First-principles data

Formula; Symmetry; System; Method; Remark; Result; experiment
GdCuGa2; Cmmm; -; PET-OMat-S (machine-learned potential); -; "shear modulus (VRH average) 44.15 GPa; Young's modulus E in the Hill approximation 111.3 GPa"; -
t-Se; -; under biaxial strain of -1% in the (0001) plane; MACE-MPA-0+D3(BJ) (machine-learned potential); doubtful: it relaxed to a cell whose proportions differ from the given one's by over 8%; average volume per atom 28 Å³ per atom; unstrained Se (P3121): volume 26.10 Å³/atom (diffraction)
orthorhombic ordered Al0.75In0.25Sb0.5As0.5; Pmm2; -; GGA-PBE; -; electron effective mass 0.08 m₀; -
monoclinic BaLa2O6Zr; P2_1/c; ε_[010] = -1%, uniaxial; GGA-PBEsol; -; "lattice parameter a 10.17 Å; lattice parameter b 5.475 Å; unit-cell edge length c 6.026 Å; density ρ 5.964 g cm⁻³; nearest-neighbor distance averaged over all atoms 2.207 Å; shortest O–neighbor distance in the first coordination shell 2.080 Å"; -
cubic Al3Ir; Pm-3m; -; PET-MAD-S 1.6 (machine-learned potential); -; formation energy -0.5 eV per atom; -
monoclinic InMg2O6V; Cc; under biaxial strain of +3% in the (001) plane; GGA-PBE; -; "strain energy per atom 8.426 meV per atom; avg. in-plane stress (+ = tension) 3.118 GPa"; -
rhombohedral LaN5Y4; R-3m; under biaxial strain of +2% in the (0001) plane; GGA-PBE; -; calculated Eg (direct) 0.484 eV; -
monoclinic Cd2Te3Zn; Cm; ε_[001] = +0.5%, uniaxial; BLYP+D3; -; electron effective mass 0.05 m₀; -
MgZn4S4Se; R3m; -1.2% biaxial strain in the (0001) plane; GGA-PBEsol; -; "hole effective mass mh* harmonically averaged over directions 0.412 m₀; strain energy per atom 2.811 meV per atom; avg. in-plane stress (+ = tension) -1.712 GPa"; -
TaNb6C7; P-6m2; on the lattice of TaNb6N7; GGA-PBE; -; D(E) averaged from about 0.4 eV below to about 0.4 eV above EF 0.712 states/eV per atom; -
WNbC; R3m; -; LDA; -; "D(E) averaged from about 0.2 eV below to about 0.2 eV above EF 0.597 states/eV per atom; mean Fermi velocity ⟨vF⟩ 5.038 10⁵ m/s"; -
monoclinic Ag5CrO8Si2; C2; -; PBE+U; -; largest atomic spin magnetic moment 2.970 μ_B; -